Calculated properties

When tetragonal Ni5Pd3 [#139] (-0.5% biaxial strain in the (001) plane) is calculated with DFT (PBE), the volume per atom is 12.7 Å^3/atom.

We ran PBE+U on tetragonal Rb3CoF5 [#127] and found that its volume per atom is 20.7 Å^3/atom.

We ran DFT (PBE) on rhombohedral Na2Ca6BiSbO12 [#148] and found that its volume per atom is 13.9 Å^3/atom.

We ran AM05 on CoZnTe2 [P-3m1] (-0.75% uniaxial strain along [11-20]) and found that its volume per atom is 19.5 Å^3/atom.

We ran PET-OMat-S (machine-learned potential) on orthorhombic ordered Zr0.5Ti0.5Si [#47] and found that its volume per atom is 16.5 Å^3/atom.

When FePtNi2 [P2/m] is calculated with SevenNet-0 (machine-learned potential), the volume per atom is 12.4 Å^3/atom.

We ran DFT (PBEsol) on tetragonal Al3As2Sb [#119] (Imm2 order) and found that its volume per atom is 24.9 Å^3/atom.

We ran PBE+D3(BJ) on monoclinic As2Sb2S3Te3 [#12] and found that its volume per atom is 25.5 Å^3/atom.

We ran DFT (PBE) on MgZnO2 [R-3m] (+1.5% biaxial strain in the (0001) plane) and found that its volume per atom is 10.1 Å^3/atom.

In the lab, unstrained PbSe (Fm-3m) shows a volume of 28.71 Å³/atom (diffraction). We ran GFN1-xTB (tight binding) on rock-salt lead(II) selenide [#225] (-1% biaxial strain in the (001) plane) and found that its volume per atom is 25.5 Å^3/atom.

We ran DFT (PBEsol) on orthorhombic TiNbGeSi3 [#21] and found that its volume per atom is 14.5 Å^3/atom.

When tetragonal ZrMoC2 [#123] (+0.75% biaxial strain in the (001) plane) is calculated with PET-OMAD-S (machine-learned potential), the volume per atom is 11.5 Å^3/atom.

We ran MACE-MPA-0 (machine-learned potential) on WTiO4 [Cmmm] (remark: doubtful: it relaxed to a cell whose proportions differ from the given one's by over 8%) and found that its volume per atom is 11.6 Å^3/atom.

We ran PBE+D3(BJ) on Bi3Te2Se [P3m1] (-1.6% biaxial strain in the (0001) plane) and found that its volume per atom is 31.6 Å^3/atom.

When MnAl [Pm-3m] is calculated with r2SCAN meta-GGA (remark: doubtful), the volume per atom is 13.9 Å^3/atom.

When monoclinic Hf2TiNbO8 [#10] is calculated with SevenNet-l3i5 (machine-learned potential), the volume per atom is 12.1 Å^3/atom.